{"formula": "Zr2WTiO8", "sg": "Pm", "xc": "LDA", "theoretical E_gap [eV]": 0.00}
{"formula": "CaB6", "sg": "Pm-3m", "case": "on the lattice of BaB6", "xc": "PBEsol", "theoretical E_gap [eV]": 0.00, "measured": "unstrained CaB6 (Pm-3m): band gap 1.0 eV"}
{"formula": "Sn2GeC", "sg": "P3m1", "xc": "MS2", "theoretical E_gap [eV]": 0.00}
{"formula": "ordered Zr0.5Hf0.5O2", "sg": "P-4m2", "case": "biaxially strained by -1% in the (001) plane", "xc": "HSE06@PBE", "theoretical E_gap [eV]": 6.36}
{"formula": "HfZrSn4S12", "case": "sheet, +1% uniaxial strain along a shortest lattice vector", "xc": "PBE0@PBE", "theoretical E_gap [eV]": 2.69}
{"formula": "HfSn3S3Se5", "sg": "Pm", "case": "biaxially strained by -1.5% in the (001) plane", "xc": "r2SCAN+rVV10", "theoretical E_gap [eV]": 0.00}
{"formula": "SnSi2", "sg": "Fm-3m", "xc": "revPBE", "theoretical E_gap [eV]": 0.00}
{"formula": "Zn2InAl3O8", "sg": "R-3m", "xc": "PBE", "theoretical E_gap [eV]": 2.86}
{"formula": "ordered YIn0.5Ga0.5O3", "sg": "P-3m1", "xc": "mBJ", "theoretical E_gap [eV]": 3.03}
{"formula": "wolframite-type FeWO4", "case": "under uniaxial strain of +0.8% in the [001] direction", "xc": "PBE", "theoretical E_gap [eV]": 0.00}
{"formula": "SbAs7", "sg": "Pm", "case": "biaxially strained by +1.5% in the (100) plane", "xc": "PBE+D3(BJ)", "theoretical E_gap [eV]": 0.00}
{"formula": "CoNiSi2", "sg": "Pmn21", "case": "(001) in-plane biaxial strain of +2%, no out-of-plane cell relaxation", "xc": "LDA", "theoretical E_gap [eV]": 0.00}
{"formula": "A15 Ta3Au", "sg": "Pm-3n", "case": "biaxially strained by +3% in the (110) plane", "xc": "PBEsol", "theoretical E_gap [eV]": 0.00, "measured": "unstrained Ta3Au (A15, Pm-3n): band gap 0 eV (a metal, no gap)"}
{"formula": "Na2Zn", "sg": "I4/mcm", "case": "in the Na2Au lattice", "xc": "revPBE", "theoretical E_gap [eV]": 0.00}
{"formula": "CdZn5O6", "sg": "R3", "xc": "HSE06@PBE", "theoretical E_gap [eV]": 2.17}
{"formula": "Ge2InGaTe5", "sg": "P3m1", "case": "at 2 gigapascals", "xc": "LDA", "theoretical E_gap [eV]": 0.00}
{"formula": "cuprite (Cu2O)", "xc": "HSE06+D3(BJ)", "theoretical E_gap [eV]": 2.06, "measured": "band gap 2.1 eV (direct)"}
{"formula": "MgZnO2", "sg": "P3m1", "case": "-3% biaxial strain in the (10-10) plane", "xc": "PBE0@PBE", "theoretical E_gap [eV]": 5.10, "measured": "MgZnO2 (alloy, P63mc): band gap 4.5 eV (film)"}
{"formula": "ordered WS1.5Te0.5", "sg": "P3m1", "xc": "HSE06", "theoretical E_gap [eV]": 0.83}
{"formula": "YRe2SiC", "sg": "Cmcm", "case": "under uniaxial strain of +1.5% in the [001] direction", "xc": "PBEsol", "theoretical E_gap [eV]": 0.00}
{"formula": "TiNi4Al", "sg": "F-43m", "case": "biaxially strained by -0.8% in the (001) plane", "xc": "PBEsol", "theoretical E_gap [eV]": 0.00}
{"formula": "ordered Ba0.5Sr0.5NbO3", "sg": "P4/mmm", "xc": "HSE06", "theoretical E_gap [eV]": 0.00}
{"formula": "SrZrO3", "sg": "Amm2", "xc": "GW (G0W0@PBE)", "theoretical E_gap [eV]": 5.01}
{"formula": "SnSb2Te4", "case": "ultrathin sheet", "xc": "HSE06@PBE", "remark": "doubtful: the step to a band edge, which was taken from another method's bands, may not hold here", "theoretical E_gap [eV]": 0.83}